DFT results

Formula; Space group; Case; Theory; Remark; Result; observed
LaPdCu4; R3m; -; PET-OMat-S (machine-learned potential); -; "Voigt–Reuss–Hill shear modulus 29.20 GPa; aggregate Young's modulus Y (VRH) 79.55 GPa; elastic modulus C11 145.9 GPa; elastic modulus C12 90.39 GPa; elastic modulus C13 74.77 GPa; elastic modulus C33 110.3 GPa"; -
GaAl2N2As; Imm2; -; PET-OMat-S (machine-learned potential); -; "Voigt–Reuss–Hill shear modulus 72.91 GPa; aggregate Young's modulus Y (VRH) 182.8 GPa; Poisson's ratio (Voigt–Reuss–Hill average) 0.253; H_V (empirical estimate) 11.01 GPa; aggregate compressional wave velocity V_P 7.039 km/s; transverse elastic wave velocity in the polycrystal 4.046 km/s"; -
Cu2InAlSe4; P-3m1; -; MACE-MPA-0 (machine-learned potential); -; "Voigt–Reuss–Hill shear modulus 10.72 GPa; aggregate Young's modulus Y (VRH) 30.18 GPa; elastic modulus C11 66.11 GPa; elastic modulus C12 34.84 GPa; elastic modulus C13 36.07 GPa; elastic modulus C33 189.6 GPa"; -
Ga5AlP5As; Cm; -; MACE-MPA-0 (machine-learned potential); -; "Voigt–Reuss–Hill shear modulus 33.48 GPa; aggregate Young's modulus Y (VRH) 87.10 GPa; Poisson's ratio (Voigt–Reuss–Hill average) 0.301; H_V (empirical estimate) 5.056 GPa; aggregate compressional wave velocity V_P 5.456 km/s; transverse elastic wave velocity in the polycrystal 2.912 km/s"; -
Ag2NiGeO4; Pmm2; -; PET-OMat-S (machine-learned potential); doubtful: it relaxed to a cell whose proportions differ from the given one's by over 8%; "Voigt–Reuss–Hill shear modulus 46.52 GPa; aggregate Young's modulus Y (VRH) 122.9 GPa"; -
NaLi5Sb2; P3m1; -; r2SCAN; -; "Voigt–Reuss–Hill shear modulus 21.54 GPa; aggregate Young's modulus Y (VRH) 51.27 GPa; elastic modulus C11 67.54 GPa; elastic modulus C12 14.00 GPa; elastic modulus C13 6.86 GPa"; -
MgSiO3; C2/m; -; MACE-MPA-0 (machine-learned potential); -; "Voigt–Reuss–Hill shear modulus 80.39 GPa; aggregate Young's modulus Y (VRH) 198.2 GPa; Poisson's ratio (Voigt–Reuss–Hill average) 0.233; aggregate compressional wave velocity V_P 8.493 km/s; transverse elastic wave velocity in the polycrystal 5.013 km/s; Θ_D (elastic) 757.0 K"; "MgSiO3 (Pbca): Debye temperature 732 K (single crystal, from elastic constants, mean sound speed from measured single-crystal elastic constants); MgSiO3 (bridgmanite, Pnma): transverse speed of sound 6.69 km/s; MgSiO3 (orthorhombic): Poisson's ratio 0.216 (single crystal, 298 K, Hill average from single-crystal elastic constants, Brillouin scattering); MgSiO3 (perovskite): shear modulus 177 GPa (single crystal, aggregate average, Brillouin spectroscopy); MgSiO3 (perovskite, Pnma): longitudinal speed of sound 10.94 km/s (298 K); MgSiO3 (phase not stated): Young's modulus 90 GPa (ceramic)"
BaSr2Ta3O9; P4/mmm; -; MACE-MPA-0 (machine-learned potential); -; "Voigt–Reuss–Hill shear modulus 71.88 GPa; aggregate Young's modulus Y (VRH) 189.7 GPa; elastic modulus C11 331.0 GPa; elastic modulus C12 97.99 GPa; elastic modulus C13 97.03 GPa; elastic modulus C33 330.7 GPa"; -
Al3NPAs; P3m1; -; LDA; -; "Voigt–Reuss–Hill shear modulus 42.18 GPa; aggregate Young's modulus Y (VRH) 110.5 GPa; elastic modulus C11 146.3 GPa; elastic modulus C12 70.35 GPa; elastic modulus C13 56.54 GPa; elastic modulus C33 216.1 GPa"; -
GeTiO2Te; I4mm; -; MACE-MPA-0 (machine-learned potential); doubtful: it relaxed to a cell whose proportions differ from the given one's by over 8%; "Voigt–Reuss–Hill shear modulus 11.59 GPa; aggregate Young's modulus Y (VRH) 32.36 GPa; elastic modulus C11 102.3 GPa; elastic modulus C12 101.9 GPa; elastic modulus C13 21.94 GPa; elastic modulus C33 50.26 GPa"; -
PtNi3Ge2Si2; Pm; -; SevenNet-0 (machine-learned potential); -; "Voigt–Reuss–Hill shear modulus 31.96 GPa; aggregate Young's modulus Y (VRH) 89.36 GPa; Poisson's ratio (Voigt–Reuss–Hill average) 0.398; aggregate compressional wave velocity V_P 4.669 km/s; transverse elastic wave velocity in the polycrystal 1.922 km/s; Θ_D (elastic) 270.4 K"; -
TiSiO4; F-43m; -; MACE-MPA-0 (machine-learned potential); -; "Voigt–Reuss–Hill shear modulus 26.74 GPa; aggregate Young's modulus Y (VRH) 73.94 GPa; elastic modulus C11 127.2 GPa; elastic modulus C12 94.15 GPa; elastic modulus C44 36.92 GPa; Poisson's ratio (Voigt–Reuss–Hill average) 0.383"; -
Ga5ScN6; Cm; -; GFN1-xTB (tight binding); -; "Voigt–Reuss–Hill shear modulus 40.29 GPa; aggregate Young's modulus Y (VRH) 106.9 GPa; Poisson's ratio (Voigt–Reuss–Hill average) 0.326; aggregate compressional wave velocity V_P 5.404 km/s; transverse elastic wave velocity in the polycrystal 2.744 km/s; Θ_D (elastic) 396.1 K"; -
EuZnSi; Immm; -; MACE-MPA-0 (machine-learned potential); -; "Voigt–Reuss–Hill shear modulus 34.91 GPa; aggregate Young's modulus Y (VRH) 86.07 GPa; Poisson's ratio (Voigt–Reuss–Hill average) 0.233; aggregate compressional wave velocity V_P 4.060 km/s; transverse elastic wave velocity in the polycrystal 2.396 km/s; Θ_D (elastic) 280.6 K"; -
Ga5NP2As2; R3m; -; PET-OMAD-S (machine-learned potential); -; "Voigt–Reuss–Hill shear modulus 40.29 GPa; aggregate Young's modulus Y (VRH) 103.5 GPa; elastic modulus C11 135.1 GPa; elastic modulus C12 58.79 GPa; elastic modulus C13 41.76 GPa; elastic modulus C33 167.7 GPa"; -
SrIn2SbP; P63mc; -; PBE; -; "Voigt–Reuss–Hill shear modulus 24.26 GPa; aggregate Young's modulus Y (VRH) 60.41 GPa; elastic modulus C11 72.34 GPa; elastic modulus C12 22.01 GPa; elastic modulus C13 23.20 GPa; elastic modulus C33 73.59 GPa"; -
InTe; R3m; -; PBE+D3(BJ); -; "Voigt–Reuss–Hill shear modulus 13.55 GPa; aggregate Young's modulus Y (VRH) 34.14 GPa; elastic modulus C11 51.66 GPa; elastic modulus C12 16.45 GPa; elastic modulus C13 12.66 GPa"; -
CuGaO2; P3m1; -; MACE-MPA-0 (machine-learned potential); -; "Voigt–Reuss–Hill shear modulus 15.88 GPa; aggregate Young's modulus Y (VRH) 41.98 GPa; elastic modulus C11 100.8 GPa; elastic modulus C12 56.00 GPa; elastic modulus C13 15.16 GPa; elastic modulus C33 39.26 GPa"; -
SrCa4S5; R-3m; -; PET-OMAD-S (machine-learned potential); -; "Voigt–Reuss–Hill shear modulus 38.14 GPa; aggregate Young's modulus Y (VRH) 94.07 GPa; elastic modulus C11 106.7 GPa; elastic modulus C12 31.22 GPa; elastic modulus C13 38.39 GPa; elastic modulus C33 99.66 GPa"; -
CsCdCl3; Pm-3m; fixed CsCdBr3 cell; PBEsol; -; "Voigt–Reuss–Hill shear modulus 9.58 GPa; aggregate Young's modulus Y (VRH) 23.59 GPa; elastic modulus C11 25.72 GPa; elastic modulus C12 9.12 GPa; elastic modulus C44 10.54 GPa"; -
VWN2; P-3m1; -; MACE-MPA-0 (machine-learned potential); -; "Voigt–Reuss–Hill shear modulus 162.0 GPa; aggregate Young's modulus Y (VRH) 425.5 GPa; elastic modulus C11 577.3 GPa; elastic modulus C12 310.2 GPa; elastic modulus C13 232.3 GPa; elastic modulus C33 719.3 GPa"; -
Ti4CrFe2Cu; R3m; -; SevenNet-0 (machine-learned potential); -; "Voigt–Reuss–Hill shear modulus 14.56 GPa; aggregate Young's modulus Y (VRH) 42.36 GPa; elastic modulus C11 203.1 GPa; elastic modulus C12 154.6 GPa; elastic modulus C13 149.2 GPa; elastic modulus C33 148.8 GPa"; -
Fe; Fm-3m; -; MACE-MPA-0 (machine-learned potential); -; "Voigt–Reuss–Hill shear modulus 75.63 GPa; aggregate Young's modulus Y (VRH) 162.4 GPa; elastic modulus C11 113.9 GPa; elastic modulus C12 38.37 GPa; elastic modulus C44 120.0 GPa; Poisson's ratio (Voigt–Reuss–Hill average) 0.074"; "Fe (Im-3m): shear modulus 82 GPa (polycrystal, electrolytic), Poisson's ratio 0.279 (polycrystal); Fe (α, bcc, Im-3m): Young's modulus 207 GPa (298 K)"
In2Ga2NAs3; R3m; -; PET-OMat-S (machine-learned potential); -; "Voigt–Reuss–Hill shear modulus 27.16 GPa; aggregate Young's modulus Y (VRH) 71.02 GPa; elastic modulus C11 103.5 GPa; elastic modulus C12 37.72 GPa; elastic modulus C13 36.00 GPa; elastic modulus C33 129.7 GPa"; -
Zr4Co4Sb3P; P-43m; -; PET-OMat-S (machine-learned potential); -; "Voigt–Reuss–Hill shear modulus 81.88 GPa; aggregate Young's modulus Y (VRH) 202.2 GPa; elastic modulus C11 265.3 GPa; elastic modulus C12 57.91 GPa; elastic modulus C44 69.86 GPa; Poisson's ratio (Voigt–Reuss–Hill average) 0.235"; -
Zr3Ge3N8; R3; -; SevenNet-l3i5 (machine-learned potential); doubtful: it relaxed to a cell whose proportions differ from the given one's by over 8%; "Voigt–Reuss–Hill shear modulus 57.00 GPa; aggregate Young's modulus Y (VRH) 147.6 GPa; elastic modulus C11 201.8 GPa; elastic modulus C12 77.14 GPa; elastic modulus C13 68.91 GPa; elastic modulus C33 247.0 GPa"; -
NbN; I41md; -; PBE; -; "Voigt–Reuss–Hill shear modulus 232.8 GPa; aggregate Young's modulus Y (VRH) 559.9 GPa; elastic modulus C11 687.5 GPa; elastic modulus C12 143.1 GPa; elastic modulus C13 139.4 GPa"; "NbN (phase not stated): shear modulus 156 GPa (isotropic average); NbN (ε, hexagonal, P63/mmc): Young's modulus 483.4 GPa"
Zr2HfCN2; P3m1; -; SevenNet-l3i5 (machine-learned potential); -; "Voigt–Reuss–Hill shear modulus 128.5 GPa; aggregate Young's modulus Y (VRH) 327.8 GPa; elastic modulus C11 417.9 GPa; elastic modulus C12 168.8 GPa; elastic modulus C13 159.3 GPa; elastic modulus C33 382.7 GPa"; -
Ga2AlP2As; P3m1; -; PET-MAD-S 1.6 (machine-learned potential); -; "Voigt–Reuss–Hill shear modulus 45.30 GPa; aggregate Young's modulus Y (VRH) 112.8 GPa; elastic modulus C11 142.4 GPa; elastic modulus C12 43.52 GPa; elastic modulus C13 34.69 GPa; elastic modulus C33 152.9 GPa"; -
Sc5GaN6; P-3m1; -; PBEsol; -; "Voigt–Reuss–Hill shear modulus 138.3 GPa; aggregate Young's modulus Y (VRH) 341.7 GPa; elastic modulus C11 425.8 GPa; elastic modulus C12 122.2 GPa; elastic modulus C13 100.5 GPa"; -
InBNP; P3m1; -; PBE+D4; -; "Voigt–Reuss–Hill shear modulus 75.60 GPa; aggregate Young's modulus Y (VRH) 190.4 GPa; elastic modulus C11 244.9 GPa; elastic modulus C12 67.00 GPa; elastic modulus C13 51.69 GPa; elastic modulus C33 369.6 GPa"; -
PtAu; P-6m2; -; EAM (force field); -; "Voigt–Reuss–Hill shear modulus 40.23 GPa; aggregate Young's modulus Y (VRH) 111.6 GPa; elastic modulus C11 223.3 GPa; elastic modulus C12 143.0 GPa; elastic modulus C13 127.2 GPa; elastic modulus C33 247.2 GPa"; -